{"compound": "Ge3N4", "space_group": "P31c", "system": "neutral V_N (site 4 of 4), calculated in a cell of 28 atoms", "method": "GGA-PBEsol", "remark": "doubtful: the moment doesn't fit the electron count, so bands are partly filled on this k-mesh", "total spin magnetic moment of the cell [μ_B]": 0.551, "largest atomic spin magnetic moment [μ_B]": 0.067}
{"compound": "FeNiB2", "system": "(010) film, about 9 Å thick (on the ordered crystal's own axes)", "method": "GGA-PBEsol", "cell length a [Å]": 3.921, "cell length b [Å]": 5.193, "mean nearest-neighbour distance [Å]": 1.919, "thickness between the outermost atoms [Å]": 7.450}
{"compound": "InGaAl2P4", "space_group": "Pm", "system": "neutral Al-on-In antisite, 32-atom cell, from the pure elements", "method": "MACE-MPA-0 (machine-learned potential)", "formation enthalpy [eV]": -0.9}
{"compound": "MgO", "system": "film, in (110) orientation,, about 8 Å thick, with cadmium in place of the outermost magnesium", "method": "HSE06@PBE", "EA [eV]": 4.1}
{"compound": "zincblende GaP", "space_group": "F-43m", "system": "neutral V_Ga, phosphorus-rich, 32 atoms/cell", "method": "r2SCAN meta-GGA", "remark": "doubtful: it includes the strain energy of another functional's geometry", "formation enthalpy [eV]": 3.9}
{"compound": "Cu2As", "space_group": "P4/nmm", "system": "neutral V_As, calculated in a cell of 24 atoms", "method": "GGA-PBEsol", "electronic density of states near the Fermi level (within about 0.4 eV) [states/eV per atom]": 0.321}
{"compound": "ordered In0.8Ga0.2Sb", "space_group": "I-4m2", "method": "HSE06 hybrid DFT", "calculated band gap [eV]": 0.3, "lab value": "In0.8Ga0.2Sb (alloy, F-43m): band gap 0.23 eV (polycrystal, 300 K, electrical and optical)"}
{"compound": "3C-SiC", "system": "In_Si, 1 out of 16", "method": "GGA-PBEsol", "remark": "doubtful", "total spin magnetic moment of the cell [μ_B]": 0.255, "largest atomic spin magnetic moment [μ_B]": 0.012}
{"compound": "InCu3O2", "space_group": "R-3m", "system": "(0001) surface plane, 13.0-Å-thick slab", "method": "WC", "ionization potential (IP) [eV]": 4.3}
{"compound": "ordered In0.5Sc0.5N", "space_group": "Cm", "system": "(0 1 0) surface plane, 7.1-Å-thick slab", "method": "GGA-PBEsol", "ionization potential (IP) [eV]": 4.6}
{"compound": "In2Ga2AlP5", "space_group": "Cm", "system": "neutral Cu_i, 30-atom cell, chemical potentials of the pure elements", "method": "r2SCAN meta-GGA", "formation enthalpy [eV]": 2.2}
{"compound": "ordered Cd0.5Zn0.5O", "space_group": "Cm", "system": "neutral Cd_Zn (site 2 of 3), 36-atom cell, chemical potentials of the pure elements", "method": "SevenNet-0 (machine-learned potential)", "formation enthalpy [eV]": 0.9}
{"compound": "ordered Hf0.5Ti0.5S2", "system": "neutral Hf_Ti in a sheet, calculated in a cell of 36 atoms", "method": "optB86b-vdW", "ionization potential (IP) [eV]": 6.3}
{"compound": "RuSeTe", "space_group": "Pmn21", "system": "(1 0 0) surface plane, 9.9-Å-thick slab", "method": "GGA-PBE", "γ_surf [J m-2]": 1.1}
{"compound": "TaNiSi", "space_group": "F-43m", "system": "neutral V_Si, 24-atom cell, chemical potentials of the pure elements", "method": "MACE-MPA-0 (machine-learned potential)", "formation enthalpy [eV]": 3.4}
{"compound": "chalcopyrite CuAlS2", "system": "(1 1 0) surface plane, 5.6-Å-thick slab", "method": "DFT-LDA", "ionization potential (IP) [eV]": 5.8}
{"compound": "InAlAsP", "space_group": "Cm", "method": "PET-OMAD-S (machine-learned potential)", "energy relative to the composition-weighted average of InAlAs2 and InAlP2 in their Cm forms [meV atom⁻¹]": 2.735}
{"compound": "TeSe", "space_group": "P2", "system": "neutral V_Se (next to 1 Se and 1 Te), calculated in a cell of 24 atoms", "method": "r2SCAN+D3(BJ)", "average outward relaxation of the first-neighbor shell around the defect [Å]": -0.081, "maximum displacement of a host atom from its unrelaxed position [Å]": 0.273}
{"compound": "Bi2Sb2Se3Te3", "space_group": "P-1", "system": "neutral Te_Bi, 30-atom cell, chemical potentials of the pure elements", "method": "RPBE+D3", "remark": "doubtful: it includes the strain energy of another functional's geometry", "formation enthalpy [eV]": 1.3}
{"compound": "Li2BiNbO6", "space_group": "R3", "method": "HSE06 hybrid DFT", "calculated band gap [eV]": 2.8}
{"compound": "ordered CdS0.5Se0.5", "space_group": "Pmn21", "system": "(1 0 0) surface plane, 8.3-Å-thick slab", "method": "DFT-LDA", "calculated band gap [eV]": 1.6}
{"compound": "AgNO2", "space_group": "Imm2", "system": "2D sheet, 3-layer stack", "method": "DFT-LDA", "EA [eV]": 6.3}
{"compound": "Ni3O4", "space_group": "I41/amd", "system": "F_O, 1 out of 16", "method": "GGA-PBEsol", "remark": "doubtful", "cell length a [Å]": 5.702, "c [Å]": 8.071, "mean dopant–neighbour distance over the 4 closest atoms [Å]": 2.095, "relative variation of the volume per atom [%]": 1.391}
{"compound": "ordered Ta0.875Nb0.125C", "space_group": "C2/m", "system": "neutral V_Ta (site 1 of 4), calculated in a cell of 32 atoms", "method": "r2SCAN meta-GGA", "electronic density of states near the Fermi level (within about 0.4 eV) [states/eV per atom]": 0.288}
{"compound": "Ga3PAs2", "space_group": "Imm2", "system": "(1 0 0) surface plane, 3.9-Å-thick slab", "method": "HSE03", "ionization potential (IP) [eV]": 5.6}
{"compound": "w-AlN", "method": "GGA-PBEsol", "static k value": 9, "lab value": "static permittivity 8.8 (298 K)"}
{"compound": "hcp Cu", "system": "(0001) surface plane, 4.1-Å-thick slab", "method": "r2SCAN meta-GGA", "remark": "doubtful", "workfunction [eV]": 4.9, "lab value": "Cu (phase not stated): work function 4.65 eV (clean surface in vacuum)"}
{"compound": "InBP2", "space_group": "R3m", "system": "(11-20) surface, 7.4 Å film", "method": "MACE-MPA-0 (machine-learned potential)", "γ_surf [J m-2]": 0.1}
{"compound": "ZrTi2SnTe8", "space_group": "P2/m", "system": "sheet, 2 layers", "method": "PBE+D3(BJ)", "electronic density of states near the Fermi level (within about 0.2 eV) [states/eV per atom]": 0.424}
{"compound": "L10 FeNi", "method": "GGA-PBEsol", "net magnetic moment μ [μB per atom]": 1.6, "lab value": "FeNi (alloy, Fm-3m): saturation moment per atom 1.64 μB (magnetic induction)"}
{"compound": "LaTeF", "space_group": "P4/nmm", "system": "(1 0 0) surface plane, 4.3-Å-thick slab", "method": "PBE+D3(BJ)", "remark": "doubtful: it includes the strain energy of another functional's geometry", "γ_surf [J m-2]": 0.6}
{"compound": "gamma′-TaCo3", "system": "neutral V_Ta, calculated in a cell of 32 atoms", "method": "GGA-PBEsol", "average outward relaxation of the first-neighbor shell around the defect [Å]": -0.102, "maximum displacement of a host atom from its unrelaxed position [Å]": 0.102}